{"formula": "CuIn2PS2", "sg": "I-4m2", "xc": "GGA-PBEsol", "theoretical band gap [eV]": 0.00}
{"formula": "alpha-lead monoxide", "xc": "DFT-LDA", "theoretical band gap [eV]": 1.19, "measured": "band gap 1.94 eV (an indirect gap, at 300 K, by optical absorption, on a single crystal)"}
{"formula": "K2 Nb1 O6 Ta1", "sg": "P4/mmm", "xc": "GW (G0W0@PBE)", "theoretical band gap [eV]": 2.59, "measured": "KTa0.5Nb0.5O3 (alloy): band gap 3.6 eV"}
{"formula": "h-scandium mononitride", "sg": "P6₃/mmc", "xc": "B3LYP", "theoretical band gap [eV]": 1.89, "measured": "ScN (Fm-3m): band gap 0.9 eV"}
{"formula": "Ba1 Ca1 Hf2 O6", "sg": "I4mm", "xc": "DFT-LDA", "theoretical band gap [eV]": 3.64}
{"formula": "Na3SbS4", "sg": "I-43m", "case": "+4.5% shear strain between [001] and [110]", "xc": "vdW-DF-cx", "theoretical band gap [eV]": 1.82}
{"formula": "zinc-blende magnesium telluride", "xc": "GW (G0W0@PBE)", "theoretical band gap [eV]": 3.58, "measured": "band gap 3.67 eV (2 K)"}
{"formula": "C1 Ge1 Si2", "sg": "P3m1", "case": "-0.75% uniaxial strain along [0001]", "xc": "DFT-LDA", "theoretical band gap [eV]": 0.00}
{"formula": "Pt1 S8 Sn3", "sg": "P3̄m1", "case": "on the lattice of Sn3PtSe8", "xc": "rVV10", "theoretical band gap [eV]": 0.36}
{"formula": "H1 Ni1 Ta1", "sg": "Amm2", "xc": "GGA-PBE", "theoretical band gap [eV]": 0.00}
{"formula": "Al2 Ga1 N4 Y1", "sg": "P3m1", "case": "-3% uniaxial strain along [0001], other dimensions held", "xc": "GW (G0W0@PBE)", "theoretical band gap [eV]": 3.11}
{"formula": "Al3 C5 Hf3", "sg": "P6₃/mmc", "xc": "r2SCAN+SOC", "theoretical band gap [eV]": 0.00}
{"formula": "Hf2 O8 Sc1 Ta1", "sg": "I4̄", "case": "+3% biaxial strain in the (001) plane", "xc": "DFT-LDA", "theoretical band gap [eV]": 3.53}
{"formula": "Hf1 O6 Sn1 Sr2", "sg": "P4/mbm", "xc": "HSE06@PBE", "theoretical band gap [eV]": 4.66}
{"formula": "C1 Ge3 Si3 Sn1", "sg": "Pm", "case": "+3% biaxial strain in the (001) plane, other dimensions held", "xc": "GGA-PBEsol", "theoretical band gap [eV]": 0.00}
{"formula": "Mn1 O7 Sb2 Zn1", "sg": "C2", "case": "-0.8% uniaxial strain along [010]", "xc": "DFT-LDA", "theoretical band gap [eV]": 0.00}
{"formula": "Al1 Ga1 O6 Sc2", "sg": "P6̄m2", "case": "at 16 GPa", "xc": "DFT-LDA", "theoretical band gap [eV]": 3.78}
{"formula": "ordered W₀.₅Mo₀.₅O₃", "sg": "Cmm2", "case": "at 6 GPa", "xc": "HSE06@PBE", "theoretical band gap [eV]": 2.65}
{"formula": "Hf1 O8 Ti1 Zr2", "sg": "C222", "case": "+1.6% uniaxial strain along [001]", "xc": "PBEsol0", "theoretical band gap [eV]": 5.25}
{"formula": "cubic perovskite PTO", "xc": "HSE03", "theoretical band gap [eV]": 2.50}
{"formula": "B3 Ga1 N2 P2", "sg": "Pmm2", "xc": "HSE", "theoretical band gap [eV]": 1.16}
{"formula": "niobium phosphide", "sg": "P6̄m2", "xc": "WC+SOC", "theoretical band gap [eV]": 0.00, "measured": "NbP (I41md): band gap 0 eV (a metal, no gap)"}
{"formula": "alpha-germanium monotelluride", "sg": "R3m", "case": "+1.6% biaxial strain in the (11-20) plane", "xc": "GGA-PBEsol", "theoretical band gap [eV]": 0.28, "measured": "unstrained GeTe (distorted rock salt, R3m): band gap 0.6 eV"}
{"formula": "ordered Sn₀.₂₅Si₀.₇₅", "sg": "R3m", "case": "+0.5% uniaxial strain along [11-20]", "xc": "PW91", "remark": "doubtful: the gap is so narrow that the bands may be crossed or inverted", "theoretical band gap [eV]": 0.12}